Calculated properties

At the DFT (PBEsol) level, AgHg2GaSe2S2 (#1) shows a calculated bandgap of 0.0 eV. According to HSEsol, Gd3S2F4 (#139) (-3% [001] uniaxial strain) has a calculated bandgap of 0.0 eV. According to B3PW91, Pb3ZnS4 (#123) has a calculated bandgap of 1.3 eV. According to DFT (r2SCAN), Hf3Ge2 (#127) (at a pressure of 5 GPa) has a calculated bandgap of 0.0 eV. As measured, Hf3Ge2 (P4/mbm) at ambient pressure has a band gap of 0 eV (metallic, no gap). According to hybrid DFT (HSE06), FeZnSn2O6 (R3) has a calculated bandgap of 0.0 eV. According to TASK, pseudowollastonite-type strontium metasilicate (ε_biax = -0.5% in the (010) plane) has a calculated bandgap of 7.4 eV. At the TPSSh level, InGaAlSb3 (#8) (-1.5% [001] uniaxial strain) (remark: doubtful: the k-mesh, or the interpolation on it, may be too coarse) shows a calculated bandgap of 0.9 eV. According to PBEsol+DMFT, CoAuSn6 (#148) has a calculated bandgap of 0.0 eV. At the DFT-LDA level, calcium selenite (#14) (ε_biax = +0.75% in the (010) plane) shows a calculated bandgap of 4.2 eV. According to hybrid DFT (HSE06), Lu3O (#193) (using the Sc3O cell parameters) has a calculated bandgap of 0.0 eV. According to DFT (PBEsol), Lu2Ge2O7 (P43212) has a calculated bandgap of 3.6 eV. At the DFT (PBEsol) level, In3Te4 (C2/m) shows a calculated bandgap of 0.0 eV. At the r²SCAN+rVV10 level, Ag7Cd (#225) shows a calculated bandgap of 0.0 eV. At the DFT (PBEsol) level, FeCu2Al4 (#160) (R3m chemical order, 50% hetero-pairs) shows a calculated bandgap of 0.0 eV. At the OFR2 level, In4HgTe3 (#47) shows a calculated bandgap of 0.0 eV. At the EV93 level, y-yttrium disilicate shows a calculated bandgap of 6.1 eV.